First-principles data

* LiBa₄CaSi₈B₄O₂₈ (Fmm2, orthorhombic): DFT-PBEsol shear elastic modulus 38 GPa, modulus of elasticity 97 GPa
* Ba2Ir3O8 (C2/m): r²SCAN+rVV10 (remark: the magnetic order is undecided) magnetic moment per atom 0.08 μ_B/atom
* EuTiAs2 (R-3m): DFT-r2SCAN volume 21.8 Å^3/atom
* Ti₂ZnN (P6₃/mmc, hexagonal), (101̄0) surface: r²SCAN+rVV10 E_vac − E_F 3.59 eV
* K₃BiO₃ (I4̄3m, cubic): DFT-r2SCAN volumetric mass density 4.07 g/cm3, decomposition energy (negative if stable) -86 meV per atom, E_coh 3.43 eV per atom
* Zr₇IrO₁₆ (P1, triclinic): DFT-r2SCAN formation energy from the elements -3.31 eV per atom
* BaCa₂In₆O₁₂ (P6̄, hexagonal): DFT-r2SCAN shear elastic modulus 67 GPa, modulus of elasticity 174 GPa
* CrPSe₄ (C2/m, monoclinic): r²SCAN+rVV10 volume 23.5 Å^3/atom
* Nb3Ga2 (P4/mbm), (221) surface: DFT-r2SCAN surface energy per unit area 2.41 J m-2
* Ba₂SrUO₆ (P2₁/c, monoclinic): DFT-HSE06 calculated minimum direct band gap 4.20 eV, calculated electronic band gap E_g with SOC included 3.82 eV
* SrGa₂Te₄ (Cccm, orthorhombic): DFT-r2SCAN electronic part of the relative permittivity at the r²SCAN level 8.13
* rock-salt ZrC (Fm-3m): r²SCAN+rVV10 volumetric mass density 6.59 g/cm3, decomposition energy (negative if stable) -70 meV per atom, E_coh 7.88 eV per atom, N(E_F) 0.13 per eV per atom [measured: density = 6.63 g/cm³ (298 K), cohesive energy = 7.93 eV per atom (NaCl type)]
* ZrZnGe₂ (P4/nmm, tetragonal), (111) surface: DFT-r2SCAN surface energy per unit area 1.20 J m-2
* MnSn₂ (I4/mcm, tetragonal): DFT-r2SCAN volume 21.2 Å^3/atom [measured: volume = 20.13 Å³/atom (diffraction)]
* GaAlSb₂ (R3m, rhombohedral): r²SCAN+rVV10 flatness of the equilibrium crystal habit 1, weighted surface energy of the Wulff shape 0.74 J m-2
* BaTaO₂N (P4/mmm, tetragonal): r²SCAN+rVV10 magnetic moment per atom 0.00 μ_B/atom
* Cu2HgSiTe2Se2 (C2), (101) surface: HSE06, as a correction to r²SCAN+rVV10 HSE06-calculated ionization energy (IE) 5.43 eV, electron affinity χ calculated with HSE06 4.45 eV
* NiAs-type CoSb (P63/mmc): r²SCAN+rVV10 maximum local moment m_max 0.65 μB, μ_0M_s 0.00 T, magnitude of the spin polarization at the Fermi level 0.00 %, lowest energy among non-FM spin configurations, referenced to FM -10 meV per magnetic atom
* Fe₃Pt₂ (I4/mmm, tetragonal), (107) surface: DFT-r2SCAN E_vac − E_F 4.58 eV
* FeSi₁₇N₂₄ (Pm, monoclinic): PBE0 calculated band-gap energy 1.68 eV
* Ag₃CuS₂ (I4₁/a, tetragonal): DFT-r2SCAN volume 19.2 Å^3/atom [measured: Ag3CuS2 (I41/amd): volume = 18.41 Å³/atom (diffraction)]
* Ni (Fm-3m): DFT-r2SCAN magnetic moment per atom 0.75 μ_B/atom [measured: saturation moment per atom = 0.6 μB (fcc)]
* Sr₄MoO₆ (R3̄c, rhombohedral): r²SCAN+rVV10 volumetric mass density 5.48 g/cm3, decomposition energy (negative if stable) 45 meV per atom, E_coh 5.65 eV per atom
* Pt₄Te₃I₄ (P1̄, triclinic), (011) surface: HSE06, as a correction to r²SCAN+rVV10 HSE06-calculated ionization energy (IE) 5.96 eV, electron affinity χ calculated with HSE06 4.76 eV